First-principles data

| Crystal | Symmetry | Theory | V/N [Å^3/atom] | experiment |
|---|---|---|---|---|
| Ca3Pd2Zn4 | C2/m | r2SCAN | 20.9 | - |
| ZrSi2 | P6222 | r2SCAN | 16.6 | ZrSi2 (Cmcm): volume = 16.71 Å³/atom (diffraction) |
| Sc3CO2 | Immm | r2SCAN | 11.6 | - |
| Na3IBr6 | P21/c | r²SCAN+rVV10 | 30.4 | - |
| PtRh9W2 | P4/mmm | r2SCAN | 14.1 | - |
| PbPdLi2 | F-43m | r2SCAN | 16.9 | - |
| Ga4CdMgS8 | P-4 | r2SCAN | 22.6 | - |
| InCo2Ti2 | Cmmm | r2SCAN | 15.5 | - |
| Zr2NiP | Amm2 | r2SCAN | 16.7 | - |
| Zr3Pt3ZnIn2 | Amm2 | r2SCAN | 18.8 | - |
| Pb6SeS5 | C2/m | r²SCAN+rVV10 | 26.7 | - |
| Li4MnFeO6 | C2 | r²SCAN+U | 8.4 | - |